CdZnTiSe4 (I-4) by PET-OMAD-S (machine-learned potential) -> Hill shear modulus 12.73 GPa, VRH Young's modulus 33.50 GPa, C11 47.04 GPa, C12 30.17 GPa, C13 21.22 GPa, C33 38.16 GPa
Ga₇P₄As₃ (Cm) by GFN1-xTB (tight binding) -> Hill shear modulus 34.57 GPa, VRH Young's modulus 87.82 GPa
GaCoNa₂O₄ (C2/m) by PBEsol -> Hill shear modulus 86.62 GPa, VRH Young's modulus 214.5 GPa, isotropic Poisson ratio (VRH) 0.238, polycrystalline longitudinal sound velocity 7.056 km/s, transverse elastic wave velocity in the polycrystal 4.135 km/s
Al₅Ag₂Co (P3̄m1) by EAM (force field) (remark: doubtful: it relaxed to a cell whose proportions differ from the given one's by over 8%) -> Hill shear modulus 32.23 GPa, VRH Young's modulus 87.22 GPa, C11 171.5 GPa, C12 92.17 GPa, C13 67.52 GPa, C33 119.2 GPa
LuOBiS₂ (P4/nmm) by MACE-MPA-0+D3(BJ) (machine-learned potential) -> Hill shear modulus 23.13 GPa, VRH Young's modulus 62.15 GPa, C11 137.5 GPa, C12 68.58 GPa, C13 35.59 GPa, C33 79.17 GPa
cubic CsSnCl3 (Pm-3m) by PET-MAD-S 1.6+D3(BJ) (machine-learned potential) -> Hill shear modulus 10.44 GPa, VRH Young's modulus 27.57 GPa, C11 55.44 GPa, C12 10.62 GPa, C44 5.91 GPa, isotropic Poisson ratio (VRH) 0.320
InAgK₂Br₆ (Fm3̄m) by PET-OMAD-S (machine-learned potential) -> Hill shear modulus 9.55 GPa, VRH Young's modulus 25.73 GPa, C11 48.08 GPa, C12 18.01 GPa, C44 6.99 GPa, isotropic Poisson ratio (VRH) 0.347
GaB2As3 (P3m1) by r2SCAN -> Hill shear modulus 84.73 GPa, VRH Young's modulus 200.7 GPa, C11 218.1 GPa, C12 43.52 GPa, C13 40.59 GPa
Al₂Cu₂Ag (R3m) by SevenNet-l3i5 (machine-learned potential) -> Hill shear modulus 33.42 GPa, VRH Young's modulus 91.36 GPa, C11 152.8 GPa, C12 87.20 GPa, C13 93.12 GPa, C33 182.5 GPa
Pb4SnSe5 (I4/mmm) by PET-OMAD-S (machine-learned potential) -> Hill shear modulus 21.71 GPa, VRH Young's modulus 56.62 GPa, C11 77.17 GPa, C12 57.18 GPa, C13 10.13 GPa, C33 124.4 GPa
AlGaIn₂As₄ (P3m1) by PET-OMat-S (machine-learned potential) -> Hill shear modulus 29.72 GPa, VRH Young's modulus 75.22 GPa, C11 94.21 GPa, C12 36.73 GPa, C13 26.73 GPa, C33 113.2 GPa
NbTaLi₂O₆ (R3̄) by MACE-MPA-0 (machine-learned potential) -> Hill shear modulus 95.42 GPa, VRH Young's modulus 233.7 GPa, C11 266.2 GPa, C12 56.13 GPa, C13 94.57 GPa, C33 250.2 GPa
ZrGeSi₂O₈ (C2) by rigid-ion Morse (force field) -> Hill shear modulus 12.39 GPa, VRH Young's modulus 16.62 GPa, isotropic Poisson ratio (VRH) -0.329, polycrystalline longitudinal sound velocity 2.578 km/s, transverse elastic wave velocity in the polycrystal 2.036 km/s, elastic Debye temperature θD 255.3 K
NbVLi₂O₆ (R3̄) by MACE-MPA-0+D3(BJ) (machine-learned potential) -> Hill shear modulus 88.88 GPa, VRH Young's modulus 221.7 GPa, C11 272.0 GPa, C12 71.13 GPa, C13 97.51 GPa, C33 239.7 GPa
Sn₂ZnMgO₆ (R3) by MACE-MPA-0+D3(BJ) (machine-learned potential) -> Hill shear modulus 63.90 GPa, VRH Young's modulus 169.0 GPa, C11 283.9 GPa, C12 134.2 GPa, C13 95.78 GPa, C33 227.9 GPa
Sn₃CGe₂ (P3m1) by PET-OMat-S (machine-learned potential) -> Hill shear modulus 28.16 GPa, VRH Young's modulus 71.78 GPa, C11 88.25 GPa, C12 35.37 GPa, C13 29.17 GPa, C33 115.3 GPa
MnCo₁₀Fe₃ (P3m1) by PET-OMat-S (machine-learned potential) -> Hill shear modulus 81.62 GPa, VRH Young's modulus 189.8 GPa, C11 237.2 GPa, C12 77.18 GPa, C13 8.23 GPa, C33 199.2 GPa
FeSi-type CoSi by GFN1-xTB (tight binding) -> Hill shear modulus 74.44 GPa, VRH Young's modulus 198.1 GPa, C11 316.8 GPa, C12 134.0 GPa, C44 64.88 GPa [measured: C11 = 354.3 GPa (single crystal, 6.5 K, sound velocities), C12 = 133.2 GPa (single crystal, 6.5 K, sound velocities), C44 = 115.9 GPa (single crystal, 300 K)]
Al₂RuLa₃O₉ (P4/mmm) by MACE-MPA-0 (machine-learned potential) -> Hill shear modulus 83.96 GPa, VRH Young's modulus 221.5 GPa, C11 335.2 GPa, C12 152.2 GPa, C13 135.2 GPa, C33 323.8 GPa
HfSi₅N₈ (F4̄3m) by GFN1-xTB (tight binding) -> Hill shear modulus 108.1 GPa, VRH Young's modulus 276.4 GPa, C11 335.4 GPa, C12 143.4 GPa, C44 117.1 GPa
Ge₃As₄ (P4̄3m) by LDA -> Hill shear modulus 30.51 GPa, VRH Young's modulus 77.48 GPa, C11 88.27 GPa, C12 39.93 GPa, C44 35.65 GPa, isotropic Poisson ratio (VRH) 0.270
L10 AlTi by SevenNet-0 (machine-learned potential) -> Hill shear modulus 24.63 GPa, VRH Young's modulus 68.84 GPa, C11 134.4 GPa, C12 93.60 GPa, C13 101.5 GPa, C33 152.8 GPa [measured: AlTi (γ, P4/mmm): shear modulus = 70.1 GPa, Young's modulus = 185 GPa (298 K)]
Al₂MnLa₃O₉ (P4/mmm) by PET-OMat-S (machine-learned potential) -> Hill shear modulus 97.10 GPa, VRH Young's modulus 244.9 GPa, C11 303.6 GPa, C12 116.8 GPa, C13 124.3 GPa, C33 217.2 GPa
SiGe (P3m1) by PET-MAD-S 1.6 (machine-learned potential) -> Hill shear modulus 49.56 GPa, VRH Young's modulus 123.0 GPa, C11 150.7 GPa, C12 51.79 GPa, C13 32.45 GPa, C33 178.8 GPa